We ran PBEsol on orthorhombic AsMgPSi (I2_12_12_1, no. 24) and found that its hole mass (harmonic mean over directions) is 0.280 m_e, its shear modulus (Hill average) is 29.36 GPa, its Young's modulus (Hill average) is 77.07 GPa, its Poisson's ratio (Hill average) is 0.313 and its longitudinal speed of sound in a polycrystal is 6.003 km/s.

We ran SevenNet-0 (machine-learned potential) on cubic CsIrO6Rb2 (Fm-3m, no. 225) and found that its volume is 21.1 Å³/atom.

We ran r²SCAN on rhombohedral zinc silicon nitride (R3m, no. 160) (pressure: 3 GPa) and found that its lattice constant a is 3.040 Å, its lattice constant c is 15.48 Å, its density is 4.887 g/cm³, its mean distance to the nearest neighbour is 1.768 Å, its shortest distance from N to its first shell of neighbours is 1.639 Å and its longest distance from N to its first shell of neighbours is 2.087 Å.

When rutile germanium(IV) oxide is calculated with SOGGA, the static dielectric constant is 13.9. Experiment gives it a static permittivity of 14.5 (single crystal, in the basal plane, infrared reflectance).

We ran r2SCAN+SOC on CsAgPo (P4/nmm) (+2% biaxial strain in the (001) plane) and found that its volume is 39.7 Å³/atom.

We ran HSE06 on trigonal ordered Rb0.5K2.5P (P3m1, no. 156) (+1.5% biaxial strain in (0001), no Poisson relaxation) (remark: without LO-TO splitting) and found that its highest zone-center phonon is 173 cm-1.

We ran PET-MAD-S 1.6 (machine-learned potential) on rhombohedral As2Li4Zn (R-3m, no. 166) (remark: without LO-TO splitting) and found that its highest zone-center phonon is 373 cm-1.

When Ba2NiSbO6 (Fm-3m) is calculated with HSE06, the lowest optical phonon at the zone centre (negative if imaginary) is 133.8 cm⁻¹.

When PrAuSi (P63mc) is calculated with optPBE-vdW, the formation energy is -0.83 eV/atom.

We ran r2SCAN+D4+SOC on RbAcTe2 (P63/mmc) and found that its formation energy is -1.75 eV/atom.

We ran PBEsol on Y2H2O2SeS (Pm) (on the lattice of In2H2O2SeS) and found that its lowest optical phonon at the zone centre (negative if imaginary) is 25.89 cm⁻¹, its mean electronic relative permittivity is 4.904 and its long-wavelength refractive index (mean over directions) is 2.215.

When tetragonal IrO4Ru (P-42_1m, no. 113) (superlattice period 2 + 2) is calculated with PBEsol, the resistivity at 300 K is 14.1 μΩ cm.